First-principles data

Crystal & Space group & System & Theory & Remark & Result & observed \\
\hline
Be15SiB2C6 & Imm2 & - & r2SCAN & - & volume 7.2 Å³/atom & - \\
CaNiAu$_{5}$As$_{3}$ & Pmn2$_{1}$ & - & r2SCAN & - & energy of formation -0.25 eV/atom & - \\
ZrTaCo2 & P21/m & - & PBEsol & - & bulk modulus 193 GPa & - \\
Cu$_{3}$Rh$_{2}$Ir$_{6}$PS$_{16}$ & I-42m & - & HSE06 & - & energy of formation -0.50 eV/atom & - \\
YCrNbO$_{6}$ & Pc & - & r²SCAN+U & the magnetic order is undecided & net moment 0.22 μB/atom & - \\
Mn$_{3}$PtGa$_{2}$ & P-6m2 & (11-20) slab & r2SCAN & - & work function 4.60 eV & - \\
VMoF$_{8}$ & P2$_{1}$/c & - & r²SCAN+U+rVV10 & the magnetic order is undecided & largest atomic moment 1.38 μB; magnetisation 0.00 T; lead of parallel spins over the best other order 0.0 meV per magnetic atom & - \\
Co$_{2}$NiCu$_{6}$ & P-3m1 & - & r2SCAN & - & volume 11.2 Å³/atom & - \\
CsBAsO$_{4}$F & P2$_{1}$3 & - & HSEsol & - & energy of formation -2.17 eV/atom & - \\
LaTi3O6 & P21/c & - & r²SCAN+U & - & energy of formation -3.34 eV/atom & - \\
Bi$_{2}$Sb$_{2}$S$_{3}$ & R-3m & - & G₀W₀@HSE06 with spin-orbit coupling & - & inversion energy by G0W0 (negative if inverted) -1.26 eV; margin of the class by G0W0 0.73 eV; lasting inversion energy by G0W0 0.00 eV & - \\
Si4SO10 & C2 & - & HSE06 & - & calculated band gap 5.25 eV & - \\
Be$_{6}$Al$_{2}$O$_{9}$ & P-31m & (10-10) slab & r2SCAN & - & surface energy 1.52 J/m2 & - \\
InHfPSe$_{6}$ & C2/m & - & r²SCAN+rVV10 & - & net moment 0.00 μB/atom & - \\
CoZr$_{3}$S$_{6}$ & Cm & - & r2SCAN & - & energy of formation -1.58 eV/atom & - \\
MgNb & P4/nmm & - & r2SCAN & - & energy of formation 0.07 eV/atom & - \\
FeReF$_{7}$ & P1 & - & r²SCAN+U+rVV10 & - & energy of formation -2.36 eV/atom & - \\
Cu2ZrRuO6 & P1 & - & r2SCAN & - & volume 11.3 Å³/atom & - \\
AlSnF$_{7}$ & Cmcm & - & the RPA on a reaction (on r²SCAN's orbitals, with some energies from r²SCAN) & from its rivals and with the correction of another form of a product & mean voltage with Li down to 1.5 V by the RPA 3.23 V & - \\
brownmillerite Sr$_{2}$Co$_{2}$O$_{5}$ & Pnma & - & r²SCAN+U & - & largest atomic moment 2.83 μB; magnetisation 0.00 T & SrCoO2.5 (Ima2): ordered moment = 3.12 μB (for Co, give or take 0.13, the larger of two, on the octahedral site, at 10 K, by neutron diffraction, on a powder) \\
Cu2Ga2O5 & P-1 & - & r2SCAN & - & density 6.19 g/cm³; energy above competing phases 49 meV/atom; cohesive energy 4.53 eV/atom & - \\
Zr6AlGe & Cm & - & r2SCAN & - & energy of formation -0.42 eV/atom & - \\
BaLa$_{2}$O$_{4}$ & P2/m & - & r2SCAN & - & volume 21.2 Å³/atom & - \\
AgCrVO$_{4}$ & P2$_{1}$/m & - & r²SCAN+U & - & calculated band gap 0.00 eV & - \\